Compound; Symmetry; Functional; Remark; Calculated band gap [eV]; observed
KInTe2; I4/mcm; HSE06; -; 1.72; -
TlPbBiF6; P3m1; HSE06; -; 4.63; -
CsO3; C2/m; r2SCAN; -; 0.45; -
K2ZrO3; Cmc21; r2SCAN; -; 4.37; -
HgBeS2; I-42d; r2SCAN; -; 1.88; -
HoOBr; P4/nmm; HSE06; 4f levels left out; 5.65; -
ZnInO(BO3); C2/m; HSE06; -; 3.62; -
PdSnSe; Pca21; HSE06; -; 0.00; -
LiMg3GaO5; Cm; an optimally tuned hybrid with spin-orbit coupling; -; 7.22; -
Li3CuO2; R-3m; r2SCAN; -; 2.74; -
Ga3SbSe2Br2; Imm2; DD-r²SCANH with spin-orbit coupling; -; 2.08; -
LuPt2CdSb2; P-4m2; r2SCAN; -; 0.00; -
Rb2W4O13; P2; r2SCAN; -; 2.36; -
MgAl2S4; R-3m; HSE06; -; 2.98; MgAl2S4 (Pnma): band gap = 4.14 eV (single crystal, 300 K, optical energy gap)
SrPb(TeO3)2; Pm; HSE06; -; 2.72; -
Cs2MnVBr6; Fm-3m; HSE06; -; 3.08; -